rhombohedral Sb, external pressure of 8 GPa | PBE | atomic volume 27.2 Å³/atom; vs expt.: Sb (R-3m) at ambient pressure: volume 30.20 Å³/atom (diffraction)
SiSn (R3m), +1.8% shear strain between [1-100] and [11-20] | PET-OMat-S (machine-learned potential) | total energy per atom referenced to zero strain 0.844 meV/atom | shear stress 0.566 GPa
Mg$_3$ZnO$_4$ (Cmmm) | SevenNet-l3i5 (machine-learned potential) | formation enthalpy -2.35 eV per atom
LiBi$_2$NbO$_6$ (Pm), (010) plane strained biaxially by +3%, remaining dimensions unchanged | PBE (remark: doubtful) | CBM effective mass 0.89 m₀
K$_2$LaAlTe$_4$ (C2/m) | PBE | compression modulus 26 GPa
SrPbZrTiO$_6$ (F$\bar{4}$3m), (001) biaxial strain, ε = +2.4% | PBE | total energy per atom referenced to zero strain 14.55 meV/atom | ⟨σ$_∥$⟩ (tension positive) 6.977 GPa
TiSiO$_4$ (Cmmm) | r2SCAN | m$_h$* (harmonic average over directions) 1.755 m₀ | Voigt–Reuss–Hill shear modulus 161.1 GPa | Young's modulus (Voigt–Reuss–Hill average) 402.8 GPa | Voigt-Reuss-Hill Poisson ratio ν$_{VRH}$ 0.251 | v$_L$ (polycrystal) 10.66 km/s
rock-salt HgTe (Fm-3m) | PBE | density of electronic states g(E) within roughly 0.2 eV on either side of the Fermi level 0.609 states/eV per atom | Fermi velocity averaged over the Fermi surface 7.887 10⁵ m/s
Co$_2$PtSi$_6$ (Immm) | RPBE (remark: doubtful: it includes the strain energy of another functional's geometry) | formation enthalpy -0.40 eV per atom
SrBr$_2$ (Fm$\bar{3}$m), lattice fixed to that of SrCl$_2$ | PBE | Voigt–Reuss–Hill shear modulus 14.21 GPa | Young's modulus (Voigt–Reuss–Hill average) 39.32 GPa | second-order elastic constant C$_{11}$ 96.98 GPa | second-order elastic constant C$_{12}$ 35.95 GPa | second-order elastic constant C$_{44}$ 8.04 GPa
Sr$_3$ZrRuO$_7$ (I4mm) | AM05 (remark: doubtful: it includes the strain energy of another functional's geometry) | formation enthalpy -2.51 eV per atom
BaCaOS (R3m) | PBE | formation enthalpy -2.25 eV per atom
GeWO$_5$ (Amm2) | PBEsol | ρ 6.418 g/cm³ | average nearest-neighbor distance ⟨d$_{NN}$⟩ 1.862 Å | lattice constant a 3.701 Å | lattice parameter b 3.741 Å | cell length c 12.58 Å | mean Ge-site bond distance (CN = 5) 1.892 Å
Ca$_2$TiSnO$_6$ (Pmm2) | MACE-MPA-0 (machine-learned potential) (remark: without LO-TO splitting) | maximum zone-center phonon frequency (no LO-TO splitting) 744 cm-1
SiO$_2$ (P6$_3$22) | PBE (remark: doubtful) | minimum optical phonon frequency ω$_{min}$ at the Γ point (imaginary modes negative) -43.23 cm-1
LiMg$_2$Ag (Fm$\bar{3}$m), [111] axis strained by +1.5%, remaining dimensions unchanged | PW91 | density of electronic states g(E) within roughly 0.2 eV on either side of the Fermi level 0.347 states/eV per atom | Fermi velocity averaged over the Fermi surface 10.25 10⁵ m/s | total energy per atom referenced to zero strain 1.176 meV/atom | uniaxial stress (tension positive) 1.395 GPa
Ga4C (R-3m), -0.5% biaxial strain in the (0001) plane | r2SCAN | atomic volume 18.4 Å³/atom
Mg2AsCl (R3m), -1.5% biaxial strain in the (0001) plane | LAK | atomic volume 26.4 Å³/atom
GaB$_2$N$_2$Sb (Cm) | rVV10 | calculated VBM–CBM gap 0.00 eV
Ga$_2$PAs (P$\bar{4}$m2) | r2SCAN | atomic volume 21.5 Å³/atom
LaMnGa$_2$ (P4/mmm), (001) biaxial strain, ε = -2.4% | MACE-MPA-0 (machine-learned potential) | atomic volume 19.6 Å³/atom
GeHfN$_2$ (R$\bar{3}$m) | SevenNet-l3i5 (machine-learned potential) (remark: without LO-TO splitting) | maximum zone-center phonon frequency (no LO-TO splitting) 507 cm-1
SnV$_3$O$_4$F$_6$ (Fm$\bar{3}$m) | PBE+U | net spin moment 0.23 μ_B/atom
BiIn$_2$GaO$_6$ (R3) | PET-MAD-S 1.6 (machine-learned potential) | atomic volume 12.5 Å³/atom